compound; symmetry; functional; remark; result; expt.
celestine (strontium sulfate); -; PET-MAD (a learned potential that was trained on r2SCAN), at its own relaxed structure and not DFT's; -; cell volume per atom 12.8 Å3/atom; volume = 12.83 Å³/atom (diffraction)
Mo2N; I41/amd; B3LYP; -; cell volume per atom 12.2 Å3/atom; volume = 11.76 Å³/atom (diffraction)
inverse spinel magnesium indium sulfide; Imma; rev-vdW-DF2; in the model cell's axes, which needn't be the real crystal's; "C11 118 GPa; C12 34.9 GPa; C13 59.8 GPa; C33 87.0 GPa; C44 37.7 GPa; C66 13.6 GPa"; -
B20 cobalt monosilicide; -; LDA; -; "isotropic shear modulus 133 GPa; E (polycrystalline average) 341 GPa; orientation-averaged Poisson's ratio 0.278; C11 427 GPa; C12 170 GPa; C13 170 GPa"; C11 = 345.3 GPa (single crystal, 300 K), C12 = 133.2 GPa (single crystal, 6.5 K, sound velocities)